DFT results

Compound; Space group; System; Method; Remark; Result; measured
TiNb2C2; C2/c, #15; Si dopant on a C site (Si(C)), 1/12 substitution; r²SCAN; -; density of states N(E) averaged over approximately E_F ± 0.4 eV 0.519 states/eV per atom; -
HfTa2Ge2; P4/mbm; -; r²SCAN; -; "calculated density 13.33 g/cc; average distance from each atom to its closest neighbor 2.641 Å; cell parameter a 6.953 Å; unit-cell parameter c 3.533 Å; mean bond length at the Ge site for 9-fold coordination 2.698 Å"; -
Ca2PdIn; P4/mmm; -; HSE; doubtful: it includes the strain energy of another functional's geometry; heat of formation -0.60 eV atom⁻¹; -
La2Y4Sn3O2; I4/mmm, #139; (101) facet, 4.6 Å slab; r²SCAN; -; "average distance from each atom to its closest neighbor 2.549 Å; z_max − z_min of the slab's atomic positions 3.617 Å; shortest interatomic distance d_min 2.201 Å"; -
Pd2Sn4Sb; R-3m, #166; neutral Sn vacancy (V(Sn)) (4-fold site), calculated in a cell of 28 atoms; OFR2; -; density of states N(E) averaged over approximately E_F ± 0.4 eV 0.457 states/eV per atom; -
Ca5MgGa2; Fmmm, #69; neutral Ga-on-Ca antisite defect (Ga(Ca)) (14-fold site), 32 atoms per supercell, pure elements as reference; MS-B86bl; doubtful: it includes the strain energy of another functional's geometry; ΔE_f -0.03 eV; -
HfTaS2Se2; Cm, #8; nanosheet, thickness 1 layer; LDA; doubtful; E_vac − E_F 5.17 eV; -
MgAg3Ga3; R-3, #148; -; GGA-PBEsol; -; "cell parameter a 7.657 Å; unit-cell parameter c 15.54 Å"; -
wolframite-type NiMoO4; P2/c; (001) surface, 7.3 Å film; HSE; not the ground state; magnetic moment 0.33 μB/atom; -
FeRhPd; P4/nmm; -; MACE-MPA-0 (machine-learned potential); -; heat of formation -0.06 eV atom⁻¹; -
strontium tellurate (SrTeO4); C2/c, #15; (001) facet, 6.2 Å slab; LDA; -; calculated minimum vertical band gap 1.138 eV; -
ScHf4Zn5; P4/mmm, #123; -; r²SCAN; -; "cell parameter a 3.278 Å; unit-cell parameter c 16.54 Å; calculated density 10.14 g/cc; average distance from each atom to its closest neighbor 2.846 Å; shortest interatomic distance d_min 2.841 Å"; -
Nb11W5; Pm-3m; neutral W vacancy (site 2 of 3), 32-atom cell, W-rich; r²SCAN; -; ΔE_f 3.44 eV; -
IrRhNi2; I-4m2, #119; -; HISS+SOC; -; calculated E_g 0.00 eV; -
Hf2VTe6; C2/m, #12; -; GGA-PBEsol; -; "density of states N(E) averaged over approximately E_F ± 0.2 eV 0.603 states/eV per atom; spin polarization near E_F 65.08 %; maximum local spin moment 1.520 μ_B"; -
AuSnBi2; Pmmn, #59; (100) facet, 3.9 Å slab; r2SCAN+SOC; doubtful: it includes the strain energy of another functional's geometry; surface energy per unit area 0.36 J/m²; -
Ca3Ni4In4; I-43m, #217; (001) facet, 7.7 Å slab; LDA; doubtful: it includes the strain energy of another functional's geometry; surface energy per unit area 1.33 J/m²; -
NaTl2CrCl6; P-3m1, #164; (10-10) facet, 11.9 Å slab; r2SCAN+rVV10; -; surface energy per unit area 0.18 J/m²; -
Ta4MoRuC2N4; Cm, #8; -; LAK; doubtful: it includes the strain energy of another functional's geometry; heat of formation -0.51 eV atom⁻¹; -
CaSn2Bi2; R-3m, #166; -; LDA; -; density of states N(E) averaged over approximately E_F ± 0.2 eV 0.108 states/eV per atom; -
TiAl3; I4/mmm; -; r²SCAN; -; "cell parameter a 3.853 Å; unit-cell parameter c 33.61 Å"; -
Ti3AuH3; Pm-3n, #223; Sb dopant on an Au site (Sb(Au)), 1/4 substitution; PBEsol+SOC; -; substitution energy 0.10 eV; -
ilmenite-type zinc metagermanate; R-3, #148; Se dopant on a Ge site (Se(Ge)), 1/8 substitution; LDA; doubtful: it includes the strain energy of another functional's geometry; substitution energy 4.55 eV; -
SnGe2; I-4m2, #119; Al dopant on a Ge site (Al(Ge)) (next to 4 Sn), 1/20 substitution; optPBE-vdW; -; density of states N(E) averaged over approximately E_F ± 0.4 eV 0.160 states/eV per atom; -
ordered Hg0.5Zn0.5O; I-42d, #122; (110) facet, 5.3 Å slab; HSE; -; valence band maximum below the vacuum level 7.03 eV; -
cadmium(II) selenide (CdSe); Fm-3m, #225; Pt dopant on a Cd site (Pt(Cd)), 1/27 substitution; HSE; doubtful: it includes the strain energy of another functional's geometry; substitution energy 0.88 eV; -
niobium diarsenide (NbAs2); C2/m, #12; Al dopant on an As site (Al(As)) (8-fold site), 1/24 substitution; HSE; -; calculated HOMO-LUMO energy gap ΔE_HL 0.000 eV; -
CrMn2Co; P4/mmm; (110) surface, 8.1 Å film; r²SCAN; doubtful; E_vac − E_F 4.74 eV; -
Cs4RuO4; I4/m, #87; S dopant on an O site (S(O)), 1/16 substitution; BEEF-vdW; not the ground state; "calculated maximum bandgap in the neighbourhood of the Fermi energy 0.393 eV; calculated HOMO-LUMO energy gap ΔE_HL 0.393 eV"; -
nickel (Ni); -; neutral Ni self-interstitial (Ni(i)), 27 atoms per supercell, pure elements as reference; MEAM (force field); -; ΔE_f 7.14 eV; -
Zr2Ta3C5; R-3m, #166; -; r2SCAN+SOC; doubtful: it includes the strain energy of another functional's geometry; heat of formation -0.91 eV atom⁻¹; -
CuAl2-type Ta2Ni; -; -; r²SCAN; -; "cell parameter a 6.195 Å; unit-cell parameter c 4.843 Å"; a = 6.197, c = 4.86 Å (diffraction)